When K$_3$ZnF$_6$ [No. 2] (+3% biaxial strain in the (001) plane, other dimensions held) is calculated with PET-MAD-S 1.6 (machine-learned potential) (remark: without LO-TO splitting), the top zone-centre optical mode is 449 cm^-1. When CdIn$_2$SiAsP$_3$ [No. 8] is calculated with r2SCAN, the effective mass of electrons is 0.11 mₑ. When FeIr$_7$ [No. 225] is calculated with r2SCAN (remark: not the ground state), the minimum optical phonon frequency ω$_{min}$ at the Γ point (imaginary modes negative) is 91.35 cm^-1. When Ti$_2$Pt$_2$NiCuAl$_2$ [No. 115] (-1% uniaxial strain along [001]) is calculated with HSEsol, the near-Fermi-level density of states (DOS, window half-width ≈ 0.2 eV) is 0.380 states/eV per atom, the E$_{strain}$ is 0.346 meV atom⁻¹ and the longitudinal stress in uniaxial tension (+) or compression (−) is -0.411 GPa. We ran HISS on Gd5ScTeO12 [P1] and found that its magnetic moment per atom is 1.84 μB/atom. We ran MACE-MPA-0 (machine-learned potential) on Bi2Pd [I4/mmm] and found that its average volume per atom is 25.5 Å³ per atom. Experiment gives Bi2Pd (I4/mmm) a volume of 24.46 Å³/atom (diffraction). When MgScPt [No. 11] is calculated with r²SCAN+SOC, the average volume per atom is 18.6 Å³ per atom. When CdZn2Te3 [Cm] is calculated with LDA, the calculated energy band gap is 0.97 eV. When Ti$_2$TaW$_3$ [No. 65] is calculated with EAM (force field), the bulk modulus B$_0$ is 225 GPa. When GeSiC$_2$ [No. 115] (+2% biaxial strain in the (001) plane) is calculated with PBEsol+D3(BJ), the calculated energy band gap is 1.64 eV. We ran PBEsol on NaRb$_2$TeF [No. 123] (remark: doubtful) and found that its minimum optical phonon frequency ω$_{min}$ at the Γ point (imaginary modes negative) is -43.60 cm^-1, its mean electronic dielectric constant ε$_∞$ is 4.183 and its static refractive index n(0) averaged over directions is 2.045. We ran PET-OMat-S (machine-learned potential) on Au$_3$Li [No. 69] and found that its average volume per atom is 16.9 Å³ per atom. Experimentally, Au3Li (Pm-3m) has a volume of 15.68 Å³/atom (diffraction). We ran N12 on tin monocarbide [No. 186] and found that its calculated E$_g$ (direct) is 1.010 eV. We ran optPBE-vdW on EuOH [No. 166] and found that its magnetic moment per atom is 2.00 μB/atom. When Mg$_3$CdB$_8$ [No. 191] is calculated with r2SCAN, the E$_{form}$ is 0.00 eV atom⁻¹. We ran vdW-DF-C09 on MnNi2Al [Fm-3m] and found that its average volume per atom is 11.7 Å³ per atom. When Re$_2$CoAl$_3$ [No. 123] is calculated with r2SCAN (remark: without LO-TO splitting), the top zone-centre optical mode is 392 cm^-1. We ran HSE06 on MgPtAs [No. 216] (remark: without LO-TO splitting) and found that its top zone-centre optical mode is 266 cm^-1. When PdZn$_2$ [No. 123] is calculated with PBEsol, the θ$_D$ from elastic constants is 256.4 K. When BaHgO$_2$ [No. 194] is calculated with r2SCAN, the average volume per atom is 23.9 Å³ per atom. Measurements on BaHgO2 (P6322) find a volume of 20.59 Å³/atom (diffraction). We ran r2SCAN on Ga$_3$In$_2$As$_4$Sb [No. 8] and found that its average volume per atom is 26.1 Å³ per atom. When CsKPdC$_2$ [No. 156] (on the lattice of RbKPdC2) is calculated with r2SCAN, the minimum optical phonon frequency ω$_{min}$ at the Γ point (imaginary modes negative) is 39.91 cm^-1. When GaAl$_2$B$_2$P$_5$ [No. 160] is calculated with mTASK, the hole effective mass (harmonic mean over directions) is 0.366 mₑ. We ran r2SCAN on CsScO$_2$ [No. 194] (on the lattice of CsLuO2) and found that its calculated E$_g$ (direct) is 3.253 eV.